First-principles data

* PbAl2ZrO6 (R32): r²SCAN mean atomic volume 10.5 Å^3/atom
* Na<sub>2</sub>SeCl<sub>2</sub>Br<sub>4</sub> (I4/m, #87): TM mean atomic volume 27.0 Å^3/atom
* Ta3Ti3Ir2 (R32): HISS mean atomic volume 16.0 Å^3/atom
* HfNb<sub>4</sub>C<sub>5</sub> (R-3m, #166): PBEsol mean atomic volume 11.2 Å^3/atom
* Ni<sub>9</sub>InSn<sub>2</sub> (P4/mmm, #123): PET-OMat-S (machine-learned potential) mean atomic volume 12.9 Å^3/atom
* Bi<sub>6</sub>Se<sub>5</sub> (C2/m, #12): HSE06 mean atomic volume 29.4 Å^3/atom
* YZn<sub>2</sub>Sn<sub>2</sub> (P4/nmm, #129): PBEsol mean atomic volume 22.0 Å^3/atom
* Sn<sub>2</sub>HfS<sub>4</sub>Se<sub>2</sub> (C2/m, #12): rVV10 mean atomic volume 24.8 Å^3/atom
* MgGeN<sub>2</sub> (R-3m, #166): HSE06 mean atomic volume 9.3 Å^3/atom
* C6H6N2O4S (Cc): HSE06+D3 mean atomic volume 10.1 Å^3/atom; vs experimental value: volume = 10.65 Å³/atom (291 K, diffraction)
* CdSnBi2 (P4/mmm): rVV10 mean atomic volume 30.1 Å^3/atom
* CuZr (Cm, #8), -3% axial strain in the [001] direction: PBEsol mean atomic volume 16.9 Å^3/atom
* Sc<sub>3</sub>Hf<sub>2</sub>NbIr<sub>6</sub> (Cmmm, #65): r²SCAN+SOC mean atomic volume 16.8 Å^3/atom
* TiSiP (P4/nmm, #129): SevenNet-l3i5 (machine-learned potential) mean atomic volume 14.9 Å^3/atom
* VMoSi<sub>3</sub>C<sub>5</sub> (P3m1, #156): PET-MAD-S 1.6 (machine-learned potential) mean atomic volume 11.1 Å^3/atom
* In<sub>6</sub>PAs<sub>5</sub> (C222, #21), biaxial ε<sub>∥</sub> = +2%, (100) plane: PET-MAD-S 1.6 (machine-learned potential) mean atomic volume 28.4 Å^3/atom